Calculated properties

| crystal | symmetry | system | functional | remark | result | experimental value |
|---|---|---|---|---|---|---|
| La2RhCo3As4 | No. 21 | Bi_As (site 1 of 3), substituted fraction x = 1/12 | SevenNet-l3i5 (machine-learned potential) | - | substitution energy 1.83 eV | - |
| IrGeP(100) surface | No. 31 | 10.1 Å thick | r2SCAN | - | surface energy 1.75 J/m2 | - |
| Ti3TaNb | C2/m | - | r2SCAN | - | volume 17.6 Å³/atom | - |
| Ni5Si3 | No. 193 | - | r2SCAN | - | density of states within about 0.4 eV of the Fermi level 0.353 states/eV per atom | - |
| ErNiAl | No. 189 | - | TASK | - | density of states within about 0.2 eV of the Fermi level 0.981 states/eV per atom; spin polarisation near the Fermi level -29.68 %; largest spin moment on one atom 2.817 μB | - |
| BiSbSSe2 | No. 6 | - | LDA | doubtful: the gap is so narrow that the bands may be inverted | mean electron mass 0.17 m_e | - |
| Pd20Te7 | R-3 | - | TM | - | density of states within about 0.4 eV of the Fermi level 0.459 states/eV per atom | - |
| RbNa2AuO2 | No. 58 | - | r2SCAN | - | lattice constant a 5.630 Å; lattice constant b 9.898 Å; lattice constant c 4.046 Å | a = 5.59, b = 9.928, c = 4.086 Å (diffraction, on the paper's own axes) |